Calculations on B7P2As3Sb2 (space group R3m) (+3.6% biaxial strain in the (11-20) plane, other dimensions held) with PET-MAD-S 1.6 (machine-learned potential) yield an energy difference ΔE with respect to the unstrained lattice of 36.97 meV atom⁻¹ and a mean in-plane normal stress in the tension-positive convention of 10.61 GPa.

Calculations on BaSe₃ (space group P4̄2₁m, no. 113) with DFT (PBEsol) yield a frequency of the lowest Γ-point optical mode (negative values denote imaginary frequencies) of 59.25 cm-1, a κl,avg (300 K) of 1.142 W/mK, a phonon thermal conductivity κph in the plane normal to c at room temperature of 1.138 W/mK, a lattice contribution to the c-axis thermal conductivity at room temperature of 1.151 W/mK and a directionally averaged lattice thermal conductivity at room temperature without isotope scattering of 1.150 W/mK. Experimentally, it has a thermal conductivity of 1.07 W/(m K) (polycrystal, 295 K, total thermal conductivity of a semiconductor).